Calculated properties

Fe2 La1 O5 Sr1 (space group #123)
functional: r²SCAN
density: 5.921 g/cm³
mean distance to the nearest neighbour: 2.124 Å
lattice constant a: 3.944 Å
lattice constant c: 7.542 Å
mean distance from the La site to its 8 nearest neighbours: 2.530 Å

Ir1 O1 Sc3 (space group #167)
functional: SevenNet-0 (machine-learned potential)
bulk modulus: 103 GPa

C4 Si1 Ta1 Ti2 (space group #156)
functional: MS1
remark: doubtful: it includes the strain energy of another functional's geometry
formation energy: -0.06 eV per atom

C₂H₆O₆ (space group #14), at 3 GPa
functional: optPBE-vdW
volume: 7.6 Å³ per atom
measured: C2H6O6 (P21/c) at ambient pressure: volume = 8.73 Å³/atom (100 K, diffraction)